Simulation summary

* ordered GeSe$_{0.5}$S$_{0.5}$ (Pmc2$_{1}$, #26): hybrid DFT (HSE06) calculated least direct gap 1.61 eV; vs expt.: GeSe0.5S0.5 (alloy, Pnma): smallest direct gap 1.38 eV (polarised absorption and photoreflectance)
* TiNaOF$_{3}$ (P2$_{1}$/c, #14): HSEsol calculated least direct gap 4.44 eV, density 3.13 g/cm³, energy above competing phases 44 meV/atom
* BiInNi$_{2}$Zr$_{2}$ (I$\bar{4}$2d, #122): hybrid DFT (HSE06) calculated least direct gap 0.50 eV
* Tl2O (P-3m1): HSE06+D3 calculated least direct gap 1.04 eV, density 10.69 g/cm³, energy above competing phases -43 meV/atom; vs expt.: Tl2O (rhombohedral, R-3m): density 10.36 g/cm³